1. MoSeBr [F-43m]: optB86b-vdW calculated band gap 0.8 eV
2. TaO(PO4) [C2/c]: DFT-PBEsol calculated band gap 3.7 eV
3. LiBiO2 [Pccm], start: r²SCAN: GW (G₀W₀@r²SCAN) calculated band gap 3.6 eV
4. Nb2PtSe6 [C2/m]: r²SCAN+D4 calculated band gap 0.0 eV
5. elpasolite Rb2KGaF6: DFT-HSE06 calculated band gap 8.6 eV
6. PbI2 [P63/mmc]: HSE06+D3 calculated band gap 2.4 eV; vs experimental value: PbI2 (P-3m1): band gap = 2.6 eV (300 K)
7. MgAs2O4 [P42/mbc]: DFT-HSE06 calculated band gap 4.2 eV
8. LiBiTe2 [Fdd2], start: r²SCAN: GW (G₀W₀@r²SCAN) calculated band gap 1.0 eV
9. InTeCl [C2/m]: DFT-HSE06 calculated band gap 1.8 eV
10. SrPbI4 [Pmc21]: DFT-HSE06 calculated band gap 3.2 eV
11. CHAsO [Cmc21]: optB86b-vdW calculated band gap 2.6 eV
12. Li2Cd3SiAs4 [I-42m], start: r²SCAN: GW (G₀W₀@r²SCAN) calculated band gap 1.1 eV
13. Na2Au [P6/mmm]: DFT-r2SCAN calculated band gap 0.0 eV
14. MgSb2O6 [P312]: DFT-HSE06 calculated band gap 2.8 eV; vs experimental value: MgSb2O6 (P42/mnm): optical gap = 4.3 eV (powder, optical)
15. MgIn2Te4 [I-4]: DFT-HSE06 calculated band gap 2.0 eV
16. (H3O)GeCl3 [R3]: DFT-HSE06 calculated band gap 4.2 eV